Simulation summary

| Formula | Space group | System | lab value | Functional | Result |
|---|---|---|---|---|---|
| ordered YGa0.5Al1.5N3 | Cm, #8 | - | - | DFT-PBE | ρ_calc 4.375 g/cm3; mean nearest-neighbour distance 1.969 Å; lattice parameter a 12.23 Å; b-axis lattice constant 3.356 Å; length of lattice vector c 7.821 Å; interaxial angle β in the conventional cell 102.8 degrees |
| KNbO3 | Pm-3m | +0.75% biaxial strain in the (001) plane | unstrained KNbO3 (cubic perovskite, Pm-3m): density 4.634 g/cm³ (calculated from crystal structure) | DFT-PBEsol | ρ_calc 4.662 g/cm3; mean nearest-neighbour distance 2.163 Å; shortest K–neighbor distance in the first coordination shell 2.826 Å; distance from K to its farthest first-shell neighbor 2.840 Å; strain perpendicular to the (001) plane -0.260 % |
| half-Heusler LuNiBi | F-43m, #216 | - | a = 6.335 Å (polycrystal, powder X-ray diffraction) | DFT-PBEsol | ρ_calc 11.70 g/cm3; mean nearest-neighbour distance 2.733 Å; lattice parameter a 6.310 Å; avg. NN distance at the Lu site (4 neighbors) 2.733 Å |
| BaPd2Bi2 | P4/mmm, #123 | - | - | DFT-PBEsol | ρ_calc 9.554 g/cm3; mean nearest-neighbour distance 2.947 Å; lattice parameter a 4.591 Å; length of lattice vector c 6.334 Å; avg. NN distance at the Bi site (6 neighbors) 2.908 Å |
| BaPbZrHfO6 | Pmm2, #25 | - | - | DFT-PBEsol | ρ_calc 8.217 g/cm3; mean nearest-neighbour distance 2.176 Å; lattice parameter a 5.862 Å; b-axis lattice constant 5.864 Å; length of lattice vector c 4.176 Å; avg. NN distance at the Hf site (5 neighbors) 2.058 Å |
| CoPt | R-3m | at 4 GPa | CoPt (phase not stated) at ambient pressure: density 15.74 g/cm³ (annealed, partially ordered) | DFT-PBEsol | ρ_calc 16.42 g/cm3; mean nearest-neighbour distance 2.607 Å; min. NN distance for Pt 2.607 Å |
| GaAs (gallium arsenide) | P6_3/mmc, #194 | - | GaAs (cubic, F-43m): density 5.32 g/cm³ (298 K) | DFT-PBE | ρ_calc 6.066 g/cm3; mean nearest-neighbour distance 2.707 Å; lattice parameter a 3.761 Å; length of lattice vector c 6.467 Å; min. NN distance for Ga 2.707 Å |
| BiP | P63mc | - | - | DFT-PBEsol | ρ_calc 6.547 g/cm3; mean nearest-neighbour distance 2.712 Å; lattice parameter a 4.847 Å; length of lattice vector c 5.984 Å; min. NN distance for Bi 2.712 Å |
| ordered Sc0.75Al0.25N | R-3m, #166 | - | - | DFT-PBEsol | ρ_calc 4.333 g/cm3; mean nearest-neighbour distance 2.174 Å; lattice parameter a 3.097 Å; length of lattice vector c 30.16 Å; avg. NN distance at the Al site (6 neighbors) 2.113 Å |
| ZrWN2 | P-6m2, #187 | - | - | DFT-PBE | ρ_calc 11.17 g/cm3; mean nearest-neighbour distance 2.213 Å; lattice parameter a 2.956 Å; length of lattice vector c 5.954 Å; avg. NN distance at the Zr site (6 neighbors) 2.377 Å |
| rutile hafnium oxide | P4_2/mnm, #136 | - | HfO2 (phase not stated): density 10.2 g/cm³ | DFT-PBE | ρ_calc 9.040 g/cm3; mean nearest-neighbour distance 2.106 Å; lattice parameter a 4.885 Å; length of lattice vector c 3.241 Å |
| Ti2AlCu | P4/mmm, #123 | - | - | DFT-PBEsol | ρ_calc 5.254 g/cm3; mean nearest-neighbour distance 2.699 Å; lattice parameter a 2.791 Å; length of lattice vector c 7.558 Å; avg. NN distance at the Al site (8 neighbors) 2.794 Å |
| LiPd2Zn | Fm-3m | - | - | DFT-PBE | ρ_calc 8.579 g/cm3; mean nearest-neighbour distance 2.617 Å; lattice parameter a 6.044 Å; avg. NN distance at the Zn site (8 neighbors) 2.617 Å |
| TiSiO4 (titanium orthosilicate) | C2, #5 | - | - | DFT-PBE | ρ_calc 1.853 g/cm3; mean nearest-neighbour distance 1.674 Å; lattice parameter a 5.628 Å; b-axis lattice constant 9.749 Å; length of lattice vector c 9.142 Å; interaxial angle β in the conventional cell 90.01 degrees |
| LiPb2LaTi4O12 | I4/mmm | - | - | DFT (LDA) | ρ_calc 6.826 g/cm3; mean nearest-neighbour distance 2.078 Å; lattice parameter a 5.453 Å; length of lattice vector c 15.44 Å; avg. NN distance at the Pb site (12 neighbors) 2.759 Å |
| GaAlB2N4 | P3m1 | at 8 GPa | - | rev-vdW-DF2 | ρ_calc 4.630 g/cm3; mean nearest-neighbour distance 1.715 Å; shortest N–neighbor distance in the first coordination shell 1.513 Å; distance from N to its farthest first-shell neighbor 1.873 Å; change in cell volume -25.92 % |